{"formula": "ML Sb2Te3/Ag(110) interface", "xc": "r2SCAN+rVV10", "unrelaxed work of separation [J/m²]": 0.900, "spacing [Å]": 2.36, "work function of the contact [eV]": 4.20, "change of vacuum level on adding the sheet [eV]": 0.0130}
{"formula": "NiAs on BeTe(001)", "xc": "r2SCAN with HSE06 band edges", "remark": "this method failed a lab check: a barrier's change between two contacts on one III–V crystal; this method failed a lab check: a barrier's change between two nitrides or other such compounds on Si or Ge", "electron barrier [eV]": 1.95, "hole barrier [eV]": 0.457}
{"formula": "SrTiO3(100)/FeP2(101) interface", "xc": "r2SCAN+rVV10 with HSE06 band edges", "valence offset (film less substrate) [eV]": -2.01, "conduction offset (film less substrate) [eV]": -0.293}
{"formula": "tungstic oxide (WO3)", "sg": "P31m", "xc": "r2SCAN", "volume [Å³/atom]": 15.1, "expt.": "WO3 (P21/c): volume 13.24 Å³/atom (diffraction)"}
{"formula": "Co2Si(001) grown on MoO3(100)", "xc": "r2SCAN+rVV10", "shortest distance across [Å]": 1.69, "interface dipole [eV]": -1.79}
{"formula": "(411)-oriented Hf10NiSnSb4 surface", "sg": "I422", "case": "non-spin-polarized", "xc": "r2SCAN", "surface energy [J/m2]": 1.60}
{"formula": "P-6m2 MoC(11-20) on I-42d AgAlTe2(101)", "xc": "r2SCAN+rVV10", "remark": "this method failed a lab check: work of separation", "work of separation [J/m²]": 1.69}
{"formula": "YGe(001) contact to NaCl(100)", "xc": "r2SCAN+rVV10 with HSE06 band edges", "remark": "this method failed a lab check: a barrier's change between two metals on one substrate", "electron barrier [eV]": 1.33, "hole barrier [eV]": 5.35}
{"formula": "CaF2(111) grown on BeS(110)", "xc": "r2SCAN+rVV10", "work of separation [J/m²]": 0.994, "shortest distance across [Å]": 1.53, "interface dipole [eV]": -1.55}
{"formula": "2L-GaSe (SG 194)", "xc": "r2SCAN+rVV10", "normal stiffness [GPa/nm]": 43.1, "shear stiffness [GPa/nm]": 11.3, "gap between the layers' outermost nuclei [Å]": 3.32}
{"formula": "CdCl2(0001) grown on SnO2(100)", "xc": "r2SCAN+rVV10", "work of separation [J/m²]": 0.237, "shortest distance across [Å]": 3.09, "interface dipole [eV]": -0.306}
{"formula": "YB6(110) contact to KMgF3(110), coincidence cell 2", "xc": "r2SCAN+rVV10 with HSE06 band edges", "remark": "this method failed a lab check: a barrier's change between two metals on one substrate", "electron barrier [eV]": 2.63, "hole barrier [eV]": 7.16}
{"formula": "Ti4Mn2O", "sg": "Fd-3m", "case": "no spin", "xc": "r2SCAN", "density [g/cm³]": 5.95, "cohesive energy [eV/atom]": 4.87, "states at Fermi level [per eV per atom]": 0.519}
{"formula": "V2WC3", "sg": "P6_3/mmc", "xc": "r2SCAN", "energy of formation [eV/atom]": -0.34}
{"formula": "Cs(100) contact to MgO(100)", "xc": "r2SCAN+rVV10 with HSE06 band edges", "remark": "this method failed a lab check: a barrier's change between two metals on one substrate", "electron barrier [eV]": 2.12, "hole barrier [eV]": 4.58}
{"formula": "GaS(0001) grown on SrMg2Bi2(0001)", "xc": "r2SCAN+rVV10", "work of separation [J/m²]": 0.259, "shortest distance across [Å]": 2.99, "interface dipole [eV]": 0.0278}
{"formula": "Mg(0001) grown on FePd(101)", "xc": "r2SCAN+rVV10", "work of separation [J/m²]": 2.57, "shortest distance across [Å]": 2.53, "contact potential [eV]": -0.884}
{"formula": "ZrN(100) grown on Cu(100)", "xc": "r2SCAN+rVV10", "work of separation [J/m²]": 2.23, "shortest distance across [Å]": 2.26, "contact potential [eV]": -2.58}
{"formula": "CoNi", "sg": "Pmma", "xc": "r2SCAN", "energy of formation [eV/atom]": -0.01}
{"formula": "Pnma Na2S5(011) on I4/mmm Na2HgO2(001)", "xc": "r2SCAN+rVV10", "work of separation [J/m²]": 0.244, "shortest distance across [Å]": 2.24, "interface dipole [eV]": 0.662}
{"formula": "Fm-3m NaBr(100) on Pbca PdSe2(001)", "xc": "r2SCAN+rVV10 with HSE06 band edges", "valence offset (film less substrate) [eV]": -1.98}
{"formula": "TaRe", "sg": "Pm-3m", "xc": "r2SCAN", "energy of formation [eV/atom]": -0.51}
{"formula": "Pnma NaMgF3(001) on Pnma GdAlO3(100), fit 2", "xc": "r2SCAN+rVV10 with HSE06 band edges", "remark": "4f levels left out", "valence offset (film less substrate) [eV]": -3.21, "conduction offset (film less substrate) [eV]": -0.436}
{"formula": "P42/mnm GeO2(100) on Pbcn AlTaO4(010), fit 2", "xc": "r2SCAN+rVV10", "work of separation [J/m²]": 0.671, "shortest distance across [Å]": 1.77, "interface dipole [eV]": 0.417}
{"formula": "Sr2MgMn2As2O2", "sg": "I4/mmm", "xc": "r2SCAN", "volume [Å³/atom]": 17.7}
{"formula": "NiTe2(0001) contact to CdBr2(0001) [4H polytype]", "xc": "r2SCAN+rVV10 with HSE06 band edges", "remark": "this method failed a lab check: a barrier's change between two metals on one substrate", "electron barrier [eV]": 0.591, "hole barrier [eV]": 3.30}
{"formula": "P63/mmc Ti3AlC2(0001) on F-43m BAs(110)", "xc": "r2SCAN+rVV10", "shortest distance across [Å]": 2.21, "interface dipole [eV]": -0.0518}
{"formula": "cubic CuI(110) grown on PbZrO3(100), coincidence cell 2", "xc": "r2SCAN+rVV10", "work of separation [J/m²]": 0.533, "shortest distance across [Å]": 1.94, "interface dipole [eV]": 0.555}
{"formula": "I4/mcm W5Si3(101) on Fm-3m K2Se(111)", "xc": "r2SCAN+rVV10", "shortest distance across [Å]": 2.58, "interface dipole [eV]": 3.25}
{"formula": "YIr2(110) grown on TaN(10-10) [P-6m2]", "xc": "r2SCAN+rVV10", "work of separation [J/m²]": 2.97, "shortest distance across [Å]": 2.03, "contact potential [eV]": -0.770}
{"formula": "ordered In0.5Al0.5N", "sg": "Pna2_1", "xc": "an estimate of the branch point (r2SCAN)", "height of the branch point above the valence-band top [eV]": 2.09}
{"formula": "CaTiO3(010) grown on t-ZrO2(100)", "xc": "r2SCAN+rVV10", "work of separation [J/m²]": 1.87, "shortest distance across [Å]": 1.88, "interface dipole [eV]": 1.07}